First-principles data

According to MACE-MPA-0 (machine-learned potential), Cd$_2$HgZn$_2$Te$_5$ in Cm has a Hill shear modulus of 15.12 GPa, a VRH-averaged elastic modulus E of 40.02 GPa, a frequency of the highest optical mode at Γ in the computed cell of 166.0 cm-1, an energy of mixing ΔE$_{mix}$ (reference states: Cd$_3$Zn$_2$Te$_5$ and Hg$_3$Zn$_2$Te$_5$, both in space group Imm2) of 0.675 meV per atom, a ν (Hill average) of 0.324 and a polycrystalline longitudinal sound velocity of 3.147 km/s.
At the GGA-PBEsol level, ordered Cd$_{0.5}$Zn$_{0.5}$S(11-20) in R3m (9.9 Å film) shows an electron affinity χ of 4.11 eV.
According to GGA-PBEsol, the (010) surface of CaZrSi2 in Amm2 (10.2 Å film) (remark: doubtful: it includes the strain energy of another functional's geometry) has a γ$_{surf}$ of 1.67 J m⁻².
According to DFT-LDA, In$_2$AlGaO$_6$ in R3 (remark: doubtful: it includes the strain energy of another functional's geometry) has a heat of formation of -2.21 eV/atom.
At the MS2 level, SrCaGaTaO$_6$ in I-4 (remark: doubtful: it includes the strain energy of another functional's geometry) shows an energy of mixing ΔE$_{mix}$ (reference states: Sr$_2$GaTaO$_6$ and Ca$_2$GaTaO$_6$, both in space group I4/m) of 4.894 meV per atom.
At the GGA-PBE level, a thin film exposing the (001) face of strontium telluride (SrTe) (about 13 Å thick, with Ba for the outermost Sr) shows an electron affinity χ of 2.46 eV.
According to PBE+D3(BJ), Cs$_2$GeCS in P-6m2 has a near-Fermi-level density of states (DOS, window half-width ≈ 0.4 eV) of 0.491 states/eV per atom.
According to MACE-MPA-0 (machine-learned potential), a neutral vacant O site (next to 3 Mg and 1 Zn) in ordered Mg$_{0.5}$Zn$_{0.5}$O in R3m (28-atom cell, from the pure elements) has an energy of formation of 5.89 eV.
According to PBE+D3(BJ), a sheet of hexagonal GaTe in P63/mmc (1 layer) has an E$_{vac}$ − E$_{VBM}$ of 5.33 eV. In the lab, GaTe (C2/m) shows an ionisation energy of 4.95 eV.
According to SevenNet-l3i5 (machine-learned potential), NbSiC$_2$(11-20) in R3m (4.8 Å film) has a γ$_{surf}$ of 1.76 J m⁻².
According to vdW-DF-cx, substitutional In on the Ti site (site 1 of 2) in HfZrTi$_2$Se$_8$ in Pmm2 (1 in 4) has a calculated HOMO-LUMO gap of 0.000 eV.
At the GGA-PBEsol level, a thin film exposing the (110) face of HfSnS$_4$ (about 8 Å thick ({100} on the underlying cubic axes), with Te for the outermost S) shows an E$_{vac}$ − E$_{VBM}$ of 5.61 eV.
According to AM05, ordered Sn$_{0.125}$Si$_{0.375}$Ge$_{0.5}$ in Fmm2 has a volume of 23.2 Å3/atom.
According to GGA-PBE, hcp zinc(0001) in P6$_3$/mmc (9.9 Å film) has an average nearest-neighbour interatomic distance of 2.633 Å, a film thickness measured between the outermost atomic centers of 7.496 Å and a closest atom–atom distance of 2.633 Å.
At the GGA-PBE level, a neutral vacant Ge site in zirconium germanate (ZrGeO$_4$) in Cmmm (24-atom cell) shows a total magnetization of the cell of 4 Bohr magnetons and a largest on-site spin moment of 1.048 Bohr magnetons.
At the GGA-PBE level, substitutional Co on the Ni site in PtNiSi$_2$ in Pmn2$_1$ (1 in 8) shows an a-axis lattice constant of 3.514 Å, a b-axis length of 5.389 Å, a unit cell dimension c of 5.847 Å, an avg. dopant–NN distance (10 neighbors) of 2.575 Å and a change in average atomic volume of -0.324 %.
According to r2SCAN meta-GGA, substitutional O on the N site (next to 3 Zr) in Zr$_3$Si$_3$N$_8$ in R3 (1 in 16) has an a-axis lattice constant of 9.247 Å, a unit cell dimension c of 6.703 Å, an avg. dopant–NN distance (3 neighbors) of 1.999 Å and a change in average atomic volume of -0.134 %.
At the GW (G0W0 from PBEsol) level, Na$_4$Au$_2$SbAs in Amm2 shows a calculated band gap of 0.54 eV.
According to MACE-MPA-0 (machine-learned potential), neutral Mg on the In site in MgCdIn$_4$O$_8$ in F-43m (28-atom cell, from the pure elements) has an energy of formation of -1.31 eV.
According to PET-OMAD-S (machine-learned potential), the (11-20) surface of Cd2SeTe in P3m1 (6.8 Å film) has a γ$_{surf}$ of 0.26 J m⁻².
According to DFT-LDA, a sheet of InSbTe3 (remark: doubtful: it includes the strain energy of another functional's geometry) has a heat of formation of -0.09 eV/atom.
At the MACE-MPA-0 (machine-learned potential) level, ordered Sn$_{0.5}$Si$_{0.5}$ in Imm2 shows a bulk elastic modulus of 56 GPa.
According to SevenNet-0+D3(BJ) (machine-learned potential), lithium thiogermanate (Li$_4$GeS$_4$) in Cmcm has a volume of 17.9 Å3/atom. Experiment gives Li4GeS4 (Pnma) a volume of 18.59 Å³/atom (diffraction).
At the HSE06@PBE level, B1 strontium oxide shows a calculated min. direct gap of 5.092 eV. In experiments on SrO (Fm-3m), the smallest direct gap is 5.79 eV (NaCl type, single crystal, 2 K, direct gap at X point).
According to GGA-PBEsol, substitutional Mn on the Li site in Heusler LiAg$_2$In (1 in 8) has an a-axis lattice constant of 6.480 Å, an avg. dopant–NN distance (8 neighbors) of 2.808 Å and a change in average atomic volume of 0.155 %.
At the r2SCAN meta-GGA level, P substituting for S in Zr2CS MAX phase in P63/mmc (1 in 8) shows an a-axis lattice constant of 3.432 Å, a unit cell dimension c of 12.20 Å, an avg. dopant–NN distance (6 neighbors) of 2.672 Å and a change in average atomic volume of 0.197 %.
At the GGA-PBE level, Mn$_3$FeRu$_2$As$_3$ in Amm2 shows a volume of 14.3 Å3/atom.
At the GGA-PBEsol level, a (001) film of WGeSi (about 12 Å thick ({110} on the underlying tetragonal axes)) shows a calculated band gap of 0.00 eV.
At the GGA-PBEsol level, Pb$_3$CdTe$_4$ in R-3m shows a heat of formation of -0.34 eV/atom.
According to GGA-PBEsol, the (010) surface of TiPdSi2 in P21/m (7.1 Å film) (remark: doubtful: it includes the strain energy of another functional's geometry) has a γ$_{surf}$ of 1.60 J m⁻².
According to r2SCAN meta-GGA, the (001) surface of Al4GeO8 in C2/m (22.7 Å film) has a γ$_{surf}$ of 1.74 J m⁻².
At the vdW-DF level, LaAu(0 1 0) in Cmcm (17.0 Å film) shows a work function of 2.07 eV.